Computed values

| crystal | symmetry | case | functional | remark | result | experiment |
|---|---|---|---|---|---|---|
| tetragonal CdPb<sub>4</sub>Se<sub>5</sub> | I4/mmm | +1% equibiaxial strain in (110) | MACE-MPA-0 (machine-learned potential) | - | volume 29.5 Å³/atom | - |
| monoclinic H<sub>8</sub>Mn<sub>3</sub>P<sub>2</sub>O<sub>12</sub> | P2<sub>1</sub>/c | - | CHGNet 0.3.0 (machine-learned potential) | not the ground state | lowest q = 0 optical phonon frequency ν<sub>opt</sub> (minus sign if imaginary) 56.73 cm-1 | - |
| W3MoS8 | Imm2 | at 2 GPa | r2SCAN+rVV10 | - | volume 17.4 Å³/atom | - |
| B2 RhMn | - | - | GGA-PBEsol | not the ground state; doubtful: the cell's symmetry or starting geometry may have kept it from a lower structure | calculated density 9.860 g/cm3; avg. NN distance r<sub>NN</sub> 2.585 Å; a-axis length 2.985 Å; avg. NN distance at the Rh site (12 neighbors) 2.718 Å | a = 3.044 Å (diffraction) |
| tetragonal Ba<sub>2</sub>In<sub>2</sub>P<sub>2</sub>O | I4/mmm | - | HSE | doubtful: it includes the strain energy of another functional's geometry | formation energy -0.85 eV per atom | - |
| orthorhombic TiTa | Pmmn | using the TiMo cell parameters | GGA-PBEsol | - | avg. NN distance r<sub>NN</sub> 2.712 Å; average distance from the Ta site to the atoms in its nearest-neighbour shell 2.861 Å | - |
| scheelite-type BaWO<sub>4</sub> | - | +1% equibiaxial strain in (100) | HSE | - | calculated band gap E<sub>g</sub> 6.33 eV | - |
| orthorhombic SiSe<sub>2</sub> | Ibam | at 6 gigapascals | r2SCAN+D3(BJ) | - | median optical transition energy E<sub>med</sub> 6.171 eV | - |
| monoclinic Pb<sub>3</sub>Be<sub>3</sub>S<sub>2</sub>Se<sub>4</sub> | Cm | -0.75% axial strain in the [010] direction | r²SCAN | - | longest Pb bond length in the first coordination shell 3.105 Å; mean transverse normal strain 0.174 % | - |
| Cd3Hg2Se5 | Imm2 | - | SevenNet-0+D3(BJ) (machine-learned potential) | - | isotropic shear modulus μ (Hill approximation) 10.19 GPa; E<sub>VRH</sub> 28.61 GPa; Poisson's ratio (Voigt–Reuss–Hill average) 0.403; polycrystalline longitudinal sound velocity 3.121 km/s; transverse elastic wave velocity in the polycrystal 1.256 km/s; Debye characteristic temperature from elastic data 137.6 K | - |
| α-TeO<sub>2</sub> | P4<sub>1</sub>2<sub>1</sub>2 | - | HSE | - | volume 15.1 Å³/atom | volume = 14.66 Å³/atom (diffraction) |
| orthorhombic In<sub>2</sub>Se | Pnnm | - | r²SCAN | doubtful: it includes the strain energy of another functional's geometry | formation energy -0.32 eV per atom | - |
| BaSr2MgTe4 | P2/m | - | WC | - | harmonic average of the effective mass of holes over crystal directions 0.295 m_e | - |
| orthorhombic InGa<sub>4</sub>P<sub>3</sub>Sb<sub>2</sub> | Imm2 | - | GGA-PBEsol | - | volume 24.3 Å³/atom | - |
| triclinic Mg<sub>4</sub>ZnSSe<sub>4</sub> | P1 | -3% axial strain in the [001] direction | BLYP | - | harmonic average of the effective mass of holes over crystal directions 0.540 m_e | - |
| monoclinic Rb<sub>2</sub>H<sub>4</sub>AsPO<sub>8</sub> | C2 | - | r²SCAN | - | volume 13.7 Å³/atom | - |
| α-WO<sub>3</sub> | P4/ncc | +1.5% axial strain in the [001] direction | r²SCAN | doubtful | harmonic average of the effective mass of holes over crystal directions 1.823 m_e | - |
| tetragonal CaH<sub>2</sub> | P4/nmm | - | CHGNet 0.3.0+D3(BJ) (machine-learned potential) | - | isotropic shear modulus μ (Hill approximation) 15.58 GPa; E<sub>VRH</sub> 41.50 GPa; Poisson's ratio (Voigt–Reuss–Hill average) 0.332; polycrystalline longitudinal sound velocity 5.544 km/s; transverse elastic wave velocity in the polycrystal 2.783 km/s; Debye characteristic temperature from elastic data 410.8 K | - |
| monoclinic K<sub>4</sub>NiPdS<sub>4</sub> | C2/m | - | r²SCAN | - | formation energy -1.06 eV per atom | - |
| PdAl2F8 | C2/m | - | rev-vdW-DF2 | doubtful | volume 14.3 Å³/atom | - |
| Pd7Ag | Fm-3m | - | r²SCAN | - | a-axis length 7.862 Å; calculated density 11.66 g/cm3; avg. NN distance r<sub>NN</sub> 2.780 Å | - |
| tetragonal ScB<sub>4</sub>P<sub>5</sub> | I-4 | - | PET-MAD-S 1.6+D3(BJ) (machine-learned potential) | without LO-TO splitting | ω<sub>max</sub>(Γ) 695 cm-1 | - |
| monoclinic BiSeI | P2<sub>1</sub>/m | - | DFT-LDA | - | calculated band gap E<sub>g</sub> 1.14 eV | BiSeI (Pnma): optical gap = 1.28 eV (optical absorption) |
| orthorhombic Sr<sub>2</sub>GeO<sub>4</sub> | Ama2 | - | GGA-PBEsol | - | volume 15.4 Å³/atom | - |
| tetragonal CsPbBr<sub>3</sub> | - | -2% axial strain in the [001] direction | HSE | - | calculated minimum direct band gap 2.524 eV; harmonic average of the effective mass of holes over crystal directions 0.210 m_e; total energy per atom referenced to zero strain 2.228 meV/atom; uniaxial tensile stress (negative in compression) -0.872 GPa | unstrained CsPbBr3 (Pnma): hole mass = 0.26 m_e (angle-resolved photoelectron spectroscopy) |
| cubic Ni<sub>2</sub>SiGe | Fm-3m | at 12 gigapascals | r²SCAN | - | average DOS within approximately ±0.2 eV of the Fermi level 0.304 states/eV per atom; ⟨v<sub>F</sub>⟩ 6.885 10⁵ m/s | - |
| BaAgAlGa2 | Imm2 | on the lattice of BaAgInGa2 | vdW-DF | - | average DOS within approximately ±0.2 eV of the Fermi level 0.426 states/eV per atom | - |
| Pb4Sn2Te3Se3 | C2/m | - | GGA-PBEsol | - | formation energy -0.40 eV per atom | - |
| trigonal Ba<sub>2</sub>SrFe<sub>3</sub>O<sub>9</sub> | P-3m1 | under +2.25% shear between [11-20] and [1-100] | HSE | - | calculated band gap E<sub>g</sub> 0.00 eV | - |
| orthorhombic Fe<sub>5</sub>B<sub>2</sub> | Cmmm | - | GGA-PBEsol | - | lowest q = 0 optical phonon frequency ν<sub>opt</sub> (minus sign if imaginary) 162.1 cm-1 | - |
| monoclinic ZnAl<sub>2</sub>SnN<sub>4</sub> | Pm | - | rev-vdW-DF2 | doubtful: it includes the strain energy of another functional's geometry | formation energy -0.74 eV per atom | - |
| Co2Te | Cmcm | - | rVV10 | - | average DOS within approximately ±0.2 eV of the Fermi level 0.749 states/eV per atom; spin polarization P close to the Fermi level 25.59 %; highest spin magnetic moment among all atomic sites 1.328 μB | - |